Calculated properties

With GGA-PBEsol, we obtain for chalcopyrite copper gallium diselenide an a of 5.590 angstrom and a cell parameter along the c axis of 11.12 angstrom. Experiment gives it a = 5.618 Å.

Calculations on a neutral Zr vacancy in Hf2ZrCN2 (space group P3m1) (24-atom cell) with BLYP yield a mean density of states in a window of roughly ±0.4 eV centred on EF of 0.160 states/eV per atom.

With GGA-PBE, we obtain for an ordered In0.6Ga0.4P0.4As0.6(11-20) slab (space group R3m) (4.2 Å film) an EA of 3.63 eV.

With PBEsol+D3, we obtain for a Pb atom occupying an In lattice site (PbIn) in ordered In0.25Ga0.25Al0.5N (space group P-42m) (1 in 4) a calculated largest spacing between adjacent energy levels near the Fermi level of 1.436 eV and a calculated gap between the highest occupied and lowest unoccupied levels of 0.000 eV.